DFT results

Crystal, Symmetry, Case, measured, Method, Remark, Result
F6OW, "Cm, #8", -, -, r2SCAN+U+rVV10, -, magnetization M 0.00 μ_B/atom
F2OS, "Cm, #8", -, -, BSE on r2SCAN, -, X-ray linear dichroism (XLD) at the sulfur K edge 1.87 Mb; BSE depth of the lowest-energy S K-edge XAS peak below the CBM 6.8 eV
ZnBe3Te4, P-43m, "temperature: 300, mass of: Zn, mass: 9.0", -, "Boltzmann equation in r2SCAN, with Zn's mass set to 9", -, "off-diagonal share of the phonon thermal conductivity at room temperature from r2SCAN Boltzmann transport with one atomic species assigned a different mass 1.00 %; r2SCAN BTE 4ph share of heat-carrying phonon scattering at room temperature with mass substitution on one element 9.0 %; phonon mean free path at 50% cumulative lattice thermal conductivity at room temperature (BTE, r2SCAN, one element's mass changed) 120.8 nm; r2SCAN phonon thermal conductivity in the a direction at room temperature from Boltzmann transport theory with one element's mass artificially altered 39.39 W/m-K; r2SCAN lattice thermal conductivity κ_lat in the b direction at room temperature from the Boltzmann transport equation with one element's mass altered 39.39 W/m-K; lattice thermal conductivity along the c axis at room temperature (BTE, r2SCAN, one element's mass modified) 39.39 W/m-K"
MgO4SiV, "P4_122, #91", -, -, Boltzmann equation in r2SCAN+U, without scattering by spins, "lattice thermal conductivity anisotropy κ_max/κ_min at room temperature (r2SCAN+U, BTE) 1.01; minimum over directions of the lattice thermal conductivity κ_l at room temperature from Boltzmann transport using r2SCAN with a Hubbard U correction 24.53 W/m-K; average lattice thermal conductivity at room temperature (r2SCAN+U) 24.6 W/m-K"
Al8AsCa12Sb15 (102), "Pm, #6", -, -, DFT (r2SCAN), -, surface energy γ 0.59 J/m²
calcium vanadium oxide CaV4O11, "Cmcm, #63", "temperature: 300, mass of: Ca, mass: 112.4", -, "Boltzmann equation in the hybrid HSE06, with Ca's mass set to 112.4", -, "orientationally averaged κ_ph at room temperature from the BTE with HSE06 force constants and an artificial mass for one element 1.77 W/m-K; phonon thermal conductivity κ_ph in the best heat-conducting direction at room temperature from HSE06 Boltzmann transport, with the mass of one atomic species altered 3.35 W/m-K; phonon thermal conductivity κ_ph in the lowest-κ direction at room temperature, from the Boltzmann equation with the HSE06 hybrid functional and a modified mass for one element 0.60 W/m-K; κ_L,max/κ_L,min at room temperature (HSE06 phonon BTE, mass of one element altered) 5.60; average isotopically pure lattice thermal conductivity at room temperature (BTE, HSE06, atomic mass of one element changed) 1.77 W/m-K; average phonon linewidth-to-frequency ratio at room temperature from the HSE06 Boltzmann transport equation with the mass of one element altered 5.70 %"
Cd2SeS, P-4m2, "temperature: 300, grain: 1000", -, hybrid DFT (HSE06), -, "lattice thermal conductivity (LTC) along the highest-LTC direction, HSE06-BTE, 300 K 11.94 W/m-K; directionally averaged lattice thermal conductivity κ_L of the isotopically pure crystal at room temperature from the HSE06 phonon BTE 12.18 W/m-K; four-phonon scattering fraction for heat-carrying phonons at room temperature (BTE, HSE06) 32.5 %; cutoff MFP giving half of the total lattice thermal conductivity at room temperature by the BTE with the HSE06 hybrid functional 347.0 nm; κ_ph(300 K) along a from HSE06 Boltzmann transport calculations 11.94 W/m-K; b-axis lattice thermal conductivity at room temperature (HSE06, phonon BTE) 11.94 W/m-K"
Li5Ir4H, P63/mmc, -, -, r2SCAN+rVV10, -, plasma frequency spread Δω_p (max − min) 8.22 eV
CuF4NO, "P-1, #2", -, -, r2SCAN+rVV10, -, magnetization M 0.00 μ_B/atom
intermetallic CoNi3Be4, "Im-3m, #229", -, -, r2SCAN+rVV10, -, K_0 208 GPa
CsLuGeO4, Pna21, -, -, r2SCANh, -, average volume per atom 20.6 A^3/atom
titanium niobium boride TiNbB4, "P6/mmm, #191", (10-13) surface plane, -, DFT (PBEsol), -, work function φ 4.22 eV
intermetallic Ca3Ni2Ga3, "Cmcm, #63", -, -, DFT (r2SCAN), -, average volume per atom 20.6 A^3/atom
PSi, "P6_3/mmc, #194", -, -, "HSE06 with spin-orbit coupling where it matters, at 300 K", -, electron density-of-states effective mass (HSE06) 1.60 m_0
high-temperature hexagonal Al2BaO4, -, -, Al2BaO4 (P63): band gap = 5.8 eV (approximate), hybrid DFT (HSE06), -, calculated VBM–CBM gap 5.64 eV
CdZn2TeBr4, I-4m2, -, -, "r2SCAN with the gap of HSE06, with independent particles", -, extinction coefficient κ of the film at a wavelength of 193 nm 1.10; film refractive index at 193 nm 2.23
GeHg2Te4, "I-4, #82", -, "band gap = 0.4 eV (polycrystal, Goldsmid-Sharp estimate from the measured Seebeck maximum)", G0W0 with spin-orbit coupling, -, calculated VBM–CBM gap 0.60 eV
magnesium mercury zinc antimonide Mg2HgZnSb4, "Pc, #7", "temperature: 600, bands: hse06, carriers: electrons, doping: 19", -, r2SCAN's bands fitted to HSE06's (with spin-orbit coupling), -, E_g used (HSE06+SOC) 0.63 eV
calcium gallium oxide Ca5Ga6O14, "Cmc2_1, #36", (221) surface plane, -, DFT (r2SCAN), -, surface energy γ 1.22 J/m²
Ge2Br, P-3m1, -, -, hybrid DFT (HSE06), -, calculated VBM–CBM gap 0.72 eV
copper platinum oxide CuPtO2, "Pmna, #53", temperature: 300, -, r2SCAN+U, -, "4-phonon to total scattering rate ratio τ_4ph⁻¹/τ_tot⁻¹ for heat-carrying modes (phonon BTE, r2SCAN+U, 300 K) 14.3 %; phonon mean free path at 50% cumulative lattice thermal conductivity at room temperature (BTE, r2SCAN+U) 191.9 nm; Δκ_lat/κ_lat on full isotopic enrichment of every element (r2SCAN+U, 300 K) 2.4 %"
GeSe, "C2/m, #12", -, -, DFT (r2SCAN), -, shear modulus G 7 GPa; Young's modulus E 18 GPa
zinc-blende InP, -, "bands: hse06, direction: fastest, kelvin: 300, field: 100, length: 50, mass: 0.067", -, "ensemble Monte Carlo (on r2SCAN's valleys corrected by HSE06, with an input set by hand)", with an input chosen by hand, average electron velocity over the first 50 nm at 100 kV/cm 5.52 10⁷ cm/s; electron drift mobility in the field direction from Monte Carlo simulation 6100 cm²/(V s)
SSe, "P3_221, #154", -, -, vdW-DF-cx, -, average volume per atom 23.2 A^3/atom